Calculated properties

| Compound | Space group | Theory | Cell volume per atom [Å³/atom] | expt. |
|---|---|---|---|---|
| LaRh2B2N | I4/mmm | MACE-MPA-0 (machine-learned potential) | 12.5 | - |
| TaCuZn2 | P4mm | PET-OMat-S (machine-learned potential) | 14.7 | - |
| Ta2Nb2Mo3Pt | Pmmm | r2SCAN+D3(BJ)-ATM | 16.5 | - |
| Fe2CoGe | P4/mmm | PET-OMat-S (machine-learned potential) | 11.8 | - |
| RuNi2Si3 | P4/mmm | DFT-PBEsol | 11.5 | - |
| Cu2ZnSiSe2Te2 | Fmm2 | DFT (LDA) | 22.7 | - |
| rhombohedral graphite (C) | R-3m | optPBE-vdW | 9.0 | volume 8.74 Å³/atom (diffraction) |
| ScTaC2 | R3m | SevenNet-0 (machine-learned potential) | 12.2 | - |